In experiments on LaSn3 (Pm-3m), the volume is 27.17 Å³/atom (diffraction). PBEsol, at 300 K with vibrations predicts that L12 lanthanum tristannide (Pm-3m, no. 221) has a volume at 300 K with vibrations by PBEsol of 26.96 Å³ per atom.

PBEsol, at 300 K with vibrations predicts that AlGe3Si6 (I-4m2, no. 119) has a volume at 300 K with vibrations by PBEsol of 21.31 Å³ per atom.

PBEsol, at 300 K with vibrations gives the Dy-Tl-In compound Dy2Tl5In (P4/mmm, no. 123) a volume at 300 K with vibrations by PBEsol of 25.59 Å³ per atom.

PBEsol, at 300 K with vibrations gives Zr3Nb6Ge2C7 (R-3m, no. 166) a volume at 300 K with vibrations by PBEsol of 13.04 Å³ per atom.